crystal & symmetry & system & theory & remark & theoretical band gap [eV] & measured \\
\hline
tetragonal Ti$_2$MoCu intermetallic & #123 & - & TM & - & 0.00 & - \\
tetragonal zirconium aluminum nitride (ZrAlN$_2$) & #141 & - & HSE & - & 0.00 & - \\
tetragonal silver zinc tin sulfide (Ag$_2$ZnSnS$_4$) & #82 & under 2 GPa pressure & LC-ωPBE & - & 6.80 & - \\
CdMg3O4 & P-4m2 & - & HSE & - & 3.24 & - \\
trigonal Mo$_3$S$_3$Se$_2$Te & #156 & -0.8% strain applied along the [1-100] axis & BEEF-vdW & - & 0.00 & - \\
HgTe & F-43m & at 4 GPa & r2SCANh & - & 0.20 & HgTe (zincblende, F-43m) at ambient pressure: band gap = 0.0 eV (298 K, zero-gap, direct) \\
hexagonal ordered Ba$_{0.5}$Ca$_{0.5}$As & #187 & uniaxial strain ∥ [1-100]: +2%, transverse dimensions constant & LDA & - & 0.00 & - \\
tetragonal ScHf$_2$Rh$_3$ intermetallic & #123 & - & HISS & - & 0.00 & - \\
monoclinic InAl$_4$As$_2$Sb$_3$ & #8 & +2% strain applied along the [010] axis & GGA-PBEsol & - & 0.83 & - \\
monoclinic ordered Sn$_{0.4375}$Ge$_{0.375}$Si$_{0.1875}$ & #6 & - & HISS & - & 0.00 & - \\
trigonal HfSnSSe$_3$ & #156 & - & HSE06+D3 & doubtful: two programs disagree under rev-vdW-DF2 & 0.99 & - \\
tetragonal Nb$_5$WSn$_2$ intermetallic & #115 & - & HSE & - & 0.00 & - \\
tetragonal gallium telluride (Ga$_2$Te$_5$) & #87 & uniaxial strain ∥ [001]: +2.4%, transverse dimensions constant & TASK & - & 1.74 & Ga2Te5 (I4/m): smallest direct gap = 1.36 eV (film, optical absorption corrected for scattering) \\
monoclinic cadmium nickel oxide (Cd$_5$NiO$_6$) & #12 & - & HSE & - & 1.13 & - \\
tetragonal Al$_3$As$_2$Sb & #119 & under 2 GPa pressure & GGA-PBEsol & - & 1.03 & - \\
tetragonal LaRu$_2$SiAs & #107 & -0.5% equibiaxial strain in (001) & MS-B86bl & - & 0.00 & - \\
tetragonal tantalum copper germanide (TaCuGe) & #129 & - & HSE & - & 0.00 & - \\
cubic RbMgCl$_3$ & - & +0.5% equibiaxial strain in (110) & HSE & - & 5.60 & - \\
monoclinic Ca$_2$Zn$_2$S$_3$Se & #6 & - & HSE & - & 2.62 & - \\
orthorhombic In$_4$BSb$_5$ & #44 & - & r2SCAN+SOC & - & 0.00 & - \\
trigonal Ge$_4$PbC$_3$ & #156 & cell parameters taken from Ge$_4$SnC$_3$ & HISS+SOC & - & 0.00 & - \\
Pb5C2Ge3 & R3m & at 4 GPa & HSE & - & 0.00 & - \\
stannite Cu$_2$CdSiTe$_4$ & - & - & HSE & - & 1.32 & - \\
monoclinic Cu$_2$HgGeS$_2$Te$_2$ & #5 & - & optPBE-vdW & - & 0.00 & - \\
2H-ScCuO$_2$ & #194 & strained +1.12% in shear between [0001] and [11-20] & GGA-PBEsol & - & 2.35 & unstrained ScCuO2 (phase not stated): optical gap = 3.3 eV \\
rhombohedral palladium lead fluoride (PdPbF$_6$) & #148 & -1% equibiaxial strain in (0001) & HSE12s+SOC & doubtful: it relaxed to a cell whose proportions differ from the given one's by over 8% & 3.60 & - \\
kesterite Cu$_2$ZnGeTe$_4$ & - & +2% strain applied along the [100] axis & LDA & - & 0.00 & - \\
monoclinic ordered Zr$_{0.5}$Ti$_{0.5}$Te$_2$ & #12 & +2.4% strain applied along the [100] axis & LDA (VWN) & - & 0.00 & - \\
RbSr2O6At & R-3 & - & r²SCAN & - & 1.85 & - \\
SrCaLa4In2N2 & I4/mmm & - & HISS & - & 0.00 & - \\
HgCdSTe & R3m & - & WC & - & 0.00 & - \\
tetragonal gallium aluminum nitride (Ga$_2$AlN$_3$) & #119 & +1.6% strain applied along the [110] axis & LAK & - & 3.07 & Ga2AlN3 (alloy, P63mc): band gap = 4.09 eV (film, photoluminescence peak) \\